rhombohedral WNbCN [#160] was studied in r2SCAN, where its electronic density of states near the Fermi level (within about 0.2 eV) equals 0.333 states/eV per atom and its mean Fermi velocity ⟨v<sub>F</sub>⟩ equals 6.445 10⁵ m/s.

orthorhombic LaPt<sub>2</sub>GeSn [#25] was studied in LDA, where its electronic density of states near the Fermi level (within about 0.2 eV) equals 0.554 states/eV per atom.

Within PBE, orthorhombic TiVO<sub>4</sub> [#65] (+3% uniaxial strain along [001]) is found to have an electronic density of states near the Fermi level (within about 0.2 eV) of 0.628 states/eV per atom, a DOS spin polarization near E<sub>F</sub> of 99.98 %, a highest spin moment of any atom of 0.971 Bohr magnetons, a strain energy E<sub>s</sub> of 9.916 meV per atom and a uniaxial stress (+ tensile, − compressive) of 8.293 GPa.

trigonal In<sub>3</sub>NPAs [#156] was studied in TPSS, where its electronic density of states near the Fermi level (within about 0.2 eV) equals 0.107 states/eV per atom.

Within PBEsol, rhombohedral Au<sub>5</sub>Sb [#155] (+0.8% biaxial strain in the (0001) plane) (remark: doubtful) is found to have an electronic density of states near the Fermi level (within about 0.2 eV) of 0.261 states/eV per atom and a strain energy E<sub>s</sub> of 0.605 meV per atom.

hexagonal Cd<sub>3</sub>Al<sub>2</sub>Si<sub>3</sub>C<sub>2</sub> [#187] (at 3 GPa) was studied in r2SCAN, where its electronic density of states near the Fermi level (within about 0.2 eV) equals 0.395 states/eV per atom.

Experiment gives MnS (Fm-3m) at ambient pressure an ordered moment of 4.54 μB (for Mn, at 4.2 K, by neutron diffraction). Within PBEsol, hexagonal manganese(II) sulfide [#194] (at 7.5 GPa) is found to have an electronic density of states near the Fermi level (within about 0.2 eV) of 0.424 states/eV per atom and a highest spin moment of any atom of 2.297 Bohr magnetons.

K2ZrWO6 [P4/mmm] (+1.5% shear strain between [110] and [001]) was studied in PBE, where its electronic density of states near the Fermi level (within about 0.2 eV) equals 0.093 states/eV per atom.

tetragonal BaCaRu<sub>2</sub>O<sub>6</sub> [#121] was studied in PBE, where its electronic density of states near the Fermi level (within about 0.2 eV) equals 0.434 states/eV per atom, its DOS spin polarization near E<sub>F</sub> equals -45.67 % and its highest spin moment of any atom equals 1.325 Bohr magnetons.

WP2 [C2/m] was studied in r2SCAN+rVV10, where its electronic density of states near the Fermi level (within about 0.2 eV) equals 0.238 states/eV per atom.

Within PBEsol, Al₃Co₂Sm [P6/mmm, No. 191] (+0.5% biaxial strain in the (0001) plane) (remark: doubtful) is found to have an electronic density of states near the Fermi level (within about 0.2 eV) of 2.185 states/eV per atom and a DOS spin polarization near E<sub>F</sub> of 68.24 %.

Within r2SCAN+rVV10, orthorhombic HfZrTiN<sub>3</sub> [#44] (-1.6% uniaxial strain along [100]) is found to have an electronic density of states near the Fermi level (within about 0.2 eV) of 0.385 states/eV per atom.

Within rev-vdW-DF2, ZrAlInC [P-6m2] is found to have an electronic density of states near the Fermi level (within about 0.2 eV) of 0.540 states/eV per atom.

Within rVV10, orthorhombic Ga<sub>2</sub>Sb<sub>3</sub>N<sub>4</sub>As [#44] (remark: doubtful) is found to have an electronic density of states near the Fermi level (within about 0.2 eV) of 0.248 states/eV per atom.

Within PBEsol, rhombohedral cadmium tin nitride [#160] (at 3 GPa) is found to have an electronic density of states near the Fermi level (within about 0.2 eV) of 0.157 states/eV per atom and a mean Fermi velocity ⟨v<sub>F</sub>⟩ of 1.911 10⁵ m/s.

orthorhombic CuPtNiAl<sub>3</sub> [#38] was studied in r2SCAN, where its electronic density of states near the Fermi level (within about 0.2 eV) equals 0.202 states/eV per atom.

Cr3Si-type triniobium aluminide (+1% biaxial strain in the (110) plane) was studied in PBEsol, where its electronic density of states near the Fermi level (within about 0.2 eV) equals 1.348 states/eV per atom and its avg. in-plane stress (+ = tension) equals 0.861 GPa.

orthorhombic NiVAs<sub>2</sub> [#31] (+0.8% uniaxial strain along [100]) was studied in PBEsol, where its electronic density of states near the Fermi level (within about 0.2 eV) equals 0.654 states/eV per atom, its DOS spin polarization near E<sub>F</sub> equals -30.92 %, its highest spin moment of any atom equals 0.755 Bohr magnetons, its strain energy E<sub>s</sub> equals 0.227 meV per atom and its uniaxial stress (+ tensile, − compressive) equals 0.804 GPa.

Within MS2, NiAs-type niobium monosulfide is found to have an electronic density of states near the Fermi level (within about 0.2 eV) of 0.645 states/eV per atom and a mean Fermi velocity ⟨v<sub>F</sub>⟩ of 5.599 10⁵ m/s.

orthorhombic Ta<sub>2</sub>GaAl [#47] (-2.25% biaxial strain in the (001) plane) was studied in PW91, where its electronic density of states near the Fermi level (within about 0.2 eV) equals 0.398 states/eV per atom and its mean Fermi velocity ⟨v<sub>F</sub>⟩ equals 5.714 10⁵ m/s.

Within PBE, tetragonal ZrTiSe<sub>4</sub> [#119] (+3% uniaxial strain along [100]) (remark: doubtful) is found to have an electronic density of states near the Fermi level (within about 0.2 eV) of 0.213 states/eV per atom.

orthorhombic PdNi<sub>6</sub> [#71] (+1.6% biaxial strain in the (010) plane) was studied in revPBE, where its electronic density of states near the Fermi level (within about 0.2 eV) equals 1.607 states/eV per atom, its DOS spin polarization near E<sub>F</sub> equals -80.96 % and its highest spin moment of any atom equals 0.692 Bohr magnetons.

Within PBE, orthorhombic AgAl<sub>3</sub> [#65] (on the lattice of CuAl3) is found to have an electronic density of states near the Fermi level (within about 0.2 eV) of 0.344 states/eV per atom, an unscreened plasma energy averaged over polarisation directions of 9.511 eV and an orientation-averaged ρλ product of 6.925 10⁻¹⁶ Ω m².

Within r2SCAN, orthorhombic HfWSi<sub>4</sub> [#38] is found to have an electronic density of states near the Fermi level (within about 0.2 eV) of 0.428 states/eV per atom.

Within rev-vdW-DF2, orthorhombic Ta<sub>3</sub>NbC<sub>4</sub> [#65] (-3% uniaxial strain along [010], other dimensions held) is found to have an electronic density of states near the Fermi level (within about 0.2 eV) of 0.316 states/eV per atom, a strain energy E<sub>s</sub> of 26.33 meV per atom and a uniaxial stress (+ tensile, − compressive) of -27.13 GPa.

HfPtSe4 [C2/m] (-1.5% biaxial strain in the (100) plane) was studied in LDA, where its electronic density of states near the Fermi level (within about 0.2 eV) equals 0.150 states/eV per atom.

rhombohedral SnSeTe [#160] (on the lattice of MoSeTe) was studied in PBE+D3(BJ), where its electronic density of states near the Fermi level (within about 0.2 eV) equals 0.576 states/eV per atom and its mean Fermi velocity ⟨v<sub>F</sub>⟩ equals 8.627 10⁵ m/s.

Within WC, cubic palladium monosilicide [#221] (at 1.5 GPa) is found to have an electronic density of states near the Fermi level (within about 0.2 eV) of 0.331 states/eV per atom and a mean Fermi velocity ⟨v<sub>F</sub>⟩ of 9.367 10⁵ m/s.

Within PBEsol, orthorhombic BaCaCu<sub>2</sub>O<sub>4</sub> [#38] is found to have an electronic density of states near the Fermi level (within about 0.2 eV) of 0.187 states/eV per atom.

rhombohedral Ti<sub>2</sub>VTa<sub>2</sub>C<sub>5</sub> [#166] (+1.5% biaxial strain in the (0001) plane) was studied in PBE (remark: doubtful: the k-mesh, or the interpolation on it, may be too coarse), where its electronic density of states near the Fermi level (within about 0.2 eV) equals 0.371 states/eV per atom.

hcp Cu [P63/mmc] was studied in PBEsol, where its electronic density of states near the Fermi level (within about 0.2 eV) equals 0.322 states/eV per atom and its mean Fermi velocity ⟨v<sub>F</sub>⟩ equals 10.02 10⁵ m/s.

Within r2SCAN+rVV10, 1T-platinum diselenide [#164] (at 2 GPa) is found to have an electronic density of states near the Fermi level (within about 0.2 eV) of 0.181 states/eV per atom and a mean Fermi velocity ⟨v<sub>F</sub>⟩ of 4.197 10⁵ m/s.